DFT results

crystal; symmetry; case; method; remark; highest zone-center phonon frequency [cm-1]; experiment
triclinic LuMoO4Br; P-1; -0.8% uniaxial strain along [001]; PET-OMAD-S (machine-learned potential); without LO-TO splitting; 913; -
orthorhombic AgMgCuS2; Pccm; at 1.5 GPa; r2SCAN; without LO-TO splitting; 393; -
orthorhombic In4AlP3Sb2; Imm2; at 4 GPa; r2SCAN; without LO-TO splitting; 391; -
rhombohedral Ti2CoAl3; R-3m; -; EAM (force field); "doubtful: it relaxed to a cell whose proportions differ from the given one's by over 8%; without LO-TO splitting"; 441; -
trigonal HfMoS3Te; P3m1; -; r²SCAN+rVV10; without LO-TO splitting; 391; -
Mg2HgZnSe4; P-4m2; -; BEEF-vdW; without LO-TO splitting; 303; -
tetragonal BaMgAsBr; P4/nmm; -; vdW-DF; without LO-TO splitting; 262; -
hexagonal Zr3PdAl3Ge2; P-62m; -; PBEsol; without LO-TO splitting; 347; -
orthorhombic Eu2Pd4AsP3; Amm2; -; PBEsol; without LO-TO splitting; 404; -
rhombohedral NaGeSb; R3m; -; N12; without LO-TO splitting; 218; -
rhombohedral Al7NAs6; R3; -; PBEsol; without LO-TO splitting; 562; -
trigonal In3GaAl2N6; P3m1; -1.2% biaxial strain in the (0001) plane; PET-OMAD-S (machine-learned potential); without LO-TO splitting; 774; -
monoclinic SrSe2; C2/c; -; r2SCAN; without LO-TO splitting; 236; -
trigonal LaY2NC2; P-3m1; -; PET-OMAD-S (machine-learned potential); without LO-TO splitting; 569; -
monoclinic Rb4TeSeS4; Cm; -; HSE06; without LO-TO splitting; 387; -
hexagonal MgS (magnesium sulfide); P63mc; started as P63mc; PBEsol; without LO-TO splitting; 410; MgS (Fm-3m): highest zone-centre phonon = 240 cm⁻¹ (infrared spectroscopy)